When monoclinic strontium yttrium tantalate in P21/c, no. 14 is calculated with RPBE, the optical dielectric constant is 4.31.
When cubic sodium chlorate is calculated with r²SCANh, the optical dielectric constant is 2.28. As measured, it has an electronic permittivity of 2.26 (square of refractive index, labelled sodium D line).
When tetragonal mercury indium telluride HgIn2Te4 in I-42m, no. 121 (geometry from r2SCAN plus rVV10 nonlocal correlation) is calculated with r²SCAN+rVV10 with independent particles and r²SCAN+rVV10's gap, the optical dielectric constant is 10.5. Experiment gives it an electronic permittivity of 8.53 (defect stannite, single crystal, along c, 300 K, infrared reflectivity).
We ran RPBE on Bi2Mo2O9 in P21/c and found that its optical dielectric constant is 4.69.
We ran r²SCAN0 on stibnite antimony trisulfide and found that its optical dielectric constant is 8.31. In experiments on Sb2S3 (Pnma), the electronic permittivity is 7.2 (in the basal plane, 320 K, infrared reflectance).
When NaV2O5 in Pmmn is calculated with revPBE+D3, the optical dielectric constant is 7.39. When it is measured, the electronic permittivity is 3.9 (single crystal, along c, 300 K, oscillator fit to infrared reflectivity).
We ran r²SCAN on TlTiO(PO4) in Pna21 (on the r2SCAN+rVV10 structure) and found that its optical dielectric constant is 4.26.
When diopside (CaMgSi2O6) in C2/c is calculated with HSE06+D3, the optical dielectric constant is 2.79.
When BaLa2ZnO5 in I4/mcm is calculated with HSEsol, the optical dielectric constant is 4.22.
We ran r²SCAN on triclinic silver dimolybdate (crystal structure from r2SCAN with D4 dispersion) and found that its optical dielectric constant is 5.61.
When Sr2CuO2Cl2 in I4/mmm (on the r2SCAN+U structure) is calculated with HSE (remark: on the structure from r²SCAN+U), the optical dielectric constant is 3.74. In the lab, it shows an electronic permittivity of 3.8 (quoted experimental value).
We ran revPBE on siderite (iron carbonate) in R-3c, no. 167 and found that its optical dielectric constant is 4.71.
We ran r²SCAN on cubic boron nitride and found that its optical dielectric constant is 4.45. As measured, BN (F-43m) has an electronic permittivity of 4.5.
We ran r²SCAN on 6H-perovskite MgBa3Sb2O9 (geometry from r2SCAN plus rVV10 nonlocal correlation) and found that its optical dielectric constant is 3.70.
We ran B3LYP on aragonite CaCO3 in Pnma and found that its optical dielectric constant is 2.62. Experimentally, CaCO3 (R-3c) has an electronic permittivity of 2.17 (along c, infrared reflectance).
When anglesite (lead sulfate) is calculated with B3LYP, the optical dielectric constant is 3.20.
We ran r²SCAN on monoclinic lithium triniobate in P21/c, no. 14 and found that its optical dielectric constant is 5.16.
We ran revPBE on chalcopyrite cadmium silicon arsenide and found that its optical dielectric constant is 14.3. Experimentally, it has an electronic permittivity of 11.6 (in the basal plane).
When orthorhombic germanium selenide (geometry from r2SCAN plus rVV10 nonlocal correlation) is calculated with r²SCAN, the optical dielectric constant is 12.7.
We ran PBE0 on LiBaF3 in Pm-3m and found that its optical dielectric constant is 2.43.
We ran GGA-PBEsol on orthorhombic bismuth sulfide and found that its optical dielectric constant is 15.3. Measurements on Bi2S3 (Pnma) find an electronic permittivity of 10.9 (orthorhombic).
We ran r²SCAN+D3 on bixbyite indium oxide and found that its optical dielectric constant is 4.30. Experiment gives it an electronic permittivity of 4.6 (bixbyite).
We ran revPBE on melilite-type dicalcium magnesium disilicate and found that its optical dielectric constant is 2.85.
When wolframite-type manganese molybdate in P2/c, no. 13 is calculated with PBE0, the optical dielectric constant is 5.10.
When alpha-dibismuth trimolybdenum dodecaoxide (geometry from r2SCAN plus rVV10 nonlocal correlation) is calculated with r²SCAN, the optical dielectric constant is 5.25.
We ran r²SCAN on wolframite-type magnesium molybdate and found that its optical dielectric constant is 4.49.
When CdCl2-type nickel iodide in R-3m, no. 166 is calculated with revPBE (remark: it relaxed far from the starting structure), the optical dielectric constant is 5.19.
When wulfenite (lead molybdate) is calculated with revPBE, the optical dielectric constant is 4.85.
We ran RPBE on geikielite (magnesium titanate) and found that its optical dielectric constant is 4.66.
When cubic BAs in F-43m is calculated with r²SCAN, the optical dielectric constant is 9.32.
When Y3Ga5O12 garnet is calculated with PBE+D3, the optical dielectric constant is 4.16. Experimentally, it has an electronic permittivity of 3.72 (garnet).
We ran r²SCAN+D3 on cubic zinc telluride in F-43m, no. 216 and found that its optical dielectric constant is 7.83. Experimentally, it has an electronic permittivity of 7.28 (sphalerite).